Cd4Zn2S3Se3 in #156 by MACE-MPA-0 (machine-learned potential) -> stiffness matrix element C44 13.92 GPa, Poisson's ratio νH in the Hill approximation 0.347, polycrystalline longitudinal sound velocity 3.806 km/s, shear sound speed (polycrystalline) 1.845 km/s, Debye temperature from elastic constants 208.2 K
Sr3Sc2O6 in #139 by SevenNet-0 (machine-learned potential) -> stiffness matrix element C44 46.80 GPa, Poisson's ratio νH in the Hill approximation 0.301, polycrystalline longitudinal sound velocity 6.153 km/s, shear sound speed (polycrystalline) 3.281 km/s, Debye temperature from elastic constants 437.9 K
RbAgTe in #187 by PET-OMAD-S (machine-learned potential) -> stiffness matrix element C44 9.28 GPa, Poisson's ratio νH in the Hill approximation 0.263, polycrystalline longitudinal sound velocity 2.879 km/s, shear sound speed (polycrystalline) 1.632 km/s, Debye temperature from elastic constants 167.3 K
Ta4CoSi in I422 by MACE-MPA-0 (machine-learned potential) -> stiffness matrix element C44 87.85 GPa, Poisson's ratio νH in the Hill approximation 0.330, polycrystalline longitudinal sound velocity 5.084 km/s, shear sound speed (polycrystalline) 2.562 km/s, Debye temperature from elastic constants 340.8 K; vs observed: Ta4CoSi (P4/mcc): Debye temperature = 346 K (polycrystal, calorimetric, heat capacity at 0.6-10 K)
In2Au2Sn in #164 by MACE-MPA-0 (machine-learned potential) -> stiffness matrix element C44 8.07 GPa, Poisson's ratio νH in the Hill approximation 0.428, polycrystalline longitudinal sound velocity 2.341 km/s, shear sound speed (polycrystalline) 0.828 km/s, Debye temperature from elastic constants 96.25 K
Ag2HfP2 in #164 by PET-MAD-S 1.6 (machine-learned potential) -> stiffness matrix element C44 57.60 GPa, Poisson's ratio νH in the Hill approximation 0.337, polycrystalline longitudinal sound velocity 4.437 km/s, shear sound speed (polycrystalline) 2.198 km/s, Debye temperature from elastic constants 278.6 K
Ni2GeS4 in #121 by MACE-MPA-0 (machine-learned potential) -> stiffness matrix element C44 21.81 GPa, Poisson's ratio νH in the Hill approximation 0.321, polycrystalline longitudinal sound velocity 4.042 km/s, shear sound speed (polycrystalline) 2.077 km/s, Debye temperature from elastic constants 258.0 K
Si3Ge2Sn in I-4m2 by PET-OMat-S (machine-learned potential) -> stiffness matrix element C44 49.43 GPa, Poisson's ratio νH in the Hill approximation 0.244, Vickers hardness (empirical model) 6.034 GPa, polycrystalline longitudinal sound velocity 5.386 km/s, shear sound speed (polycrystalline) 3.136 km/s, Debye temperature from elastic constants 360.5 K
NbNi2Ga in #123 by SevenNet-0 (machine-learned potential) -> stiffness matrix element C44 66.64 GPa, Poisson's ratio νH in the Hill approximation 0.393, polycrystalline longitudinal sound velocity 4.904 km/s, shear sound speed (polycrystalline) 2.061 km/s, Debye temperature from elastic constants 293.9 K; vs observed: NbNi2Ga (Heusler, Fm-3m): Debye temperature = 240 K
BeHgPb2As4 in #121 by PET-MAD-S 1.6 (machine-learned potential) -> stiffness matrix element C44 35.03 GPa, Poisson's ratio νH in the Hill approximation 0.283, polycrystalline longitudinal sound velocity 3.549 km/s, shear sound speed (polycrystalline) 1.951 km/s, Debye temperature from elastic constants 217.1 K
Cs6OTe2 in P-3m1 by DFT (PBEsol) -> stiffness matrix element C44 5.66 GPa, Poisson's ratio νH in the Hill approximation 0.276, polycrystalline longitudinal sound velocity 2.247 km/s, shear sound speed (polycrystalline) 1.250 km/s, Debye temperature from elastic constants 120.5 K
NaHgSbO4 in #82 by HSE06 hybrid DFT (remark: doubtful: it relaxed to a cell whose proportions differ from the given one's by over 8%) -> stiffness matrix element C44 11.00 GPa
Hf2NbC3 in #164 by MACE-MPA-0 (machine-learned potential) -> stiffness matrix element C44 207.4 GPa, Poisson's ratio νH in the Hill approximation 0.229, polycrystalline longitudinal sound velocity 7.085 km/s, shear sound speed (polycrystalline) 4.201 km/s, Debye temperature from elastic constants 602.6 K
WNi4 in #87 by PET-OMAD-S (machine-learned potential) -> stiffness matrix element C44 136.8 GPa, maximum phonon frequency at Γ (simulation cell) 273.5 cm^-1, Poisson's ratio νH in the Hill approximation 0.320, polycrystalline longitudinal sound velocity 5.487 km/s, shear sound speed (polycrystalline) 2.823 km/s, Debye temperature from elastic constants 419.7 K
Ga4SnSb2Se in #121 by PET-OMAD-S (machine-learned potential) -> stiffness matrix element C44 32.74 GPa, Poisson's ratio νH in the Hill approximation 0.273, polycrystalline longitudinal sound velocity 3.828 km/s, shear sound speed (polycrystalline) 2.139 km/s, Debye temperature from elastic constants 235.0 K
PbZrF6 in #225 by DFT (PBEsol) -> stiffness matrix element C44 4.85 GPa, Poisson's ratio νH in the Hill approximation 0.354
Ti5NbRh2 in P-4m2 by PET-OMAD-S (machine-learned potential) -> stiffness matrix element C44 46.12 GPa, Poisson's ratio νH in the Hill approximation 0.358, polycrystalline longitudinal sound velocity 5.392 km/s, shear sound speed (polycrystalline) 2.536 km/s, Debye temperature from elastic constants 341.3 K
Rb2AgAuSe2 in #187 by DFT (PBEsol) -> stiffness matrix element C44 13.40 GPa, Poisson's ratio νH in the Hill approximation 0.298, polycrystalline longitudinal sound velocity 3.033 km/s, shear sound speed (polycrystalline) 1.627 km/s, Debye temperature from elastic constants 176.6 K
Ga2AlPAs2 in #119 by GFN1-xTB (tight binding) -> stiffness matrix element C44 39.10 GPa, Poisson's ratio νH in the Hill approximation 0.288, Vickers hardness (empirical model) 4.734 GPa, polycrystalline longitudinal sound velocity 4.981 km/s, shear sound speed (polycrystalline) 2.719 km/s, Debye temperature from elastic constants 319.0 K
Zr4InGeN2 in #187 by PET-OMat-S (machine-learned potential) -> stiffness matrix element C44 86.42 GPa, Poisson's ratio νH in the Hill approximation 0.278, polycrystalline longitudinal sound velocity 5.655 km/s, shear sound speed (polycrystalline) 3.135 km/s, Debye temperature from elastic constants 405.8 K
BaMgAs2 in #187 by SevenNet-0 (machine-learned potential) -> stiffness matrix element C44 8.47 GPa, Poisson's ratio νH in the Hill approximation 0.358, polycrystalline longitudinal sound velocity 3.499 km/s, shear sound speed (polycrystalline) 1.643 km/s, Debye temperature from elastic constants 180.6 K
YZn3Ga4 in #123 by PET-OMat-S (machine-learned potential) -> stiffness matrix element C44 26.76 GPa, Poisson's ratio νH in the Hill approximation 0.336, polycrystalline longitudinal sound velocity 3.892 km/s, shear sound speed (polycrystalline) 1.933 km/s, Debye temperature from elastic constants 243.3 K
AgHfPd2 in #123 by MACE-MPA-0 (machine-learned potential) -> stiffness matrix element C44 57.56 GPa, Poisson's ratio νH in the Hill approximation 0.346
MgCd4Se5 in I-4m2 by PET-OMAD-S (machine-learned potential) -> stiffness matrix element C44 20.66 GPa, Poisson's ratio νH in the Hill approximation 0.371, polycrystalline longitudinal sound velocity 3.627 km/s, shear sound speed (polycrystalline) 1.641 km/s, Debye temperature from elastic constants 182.0 K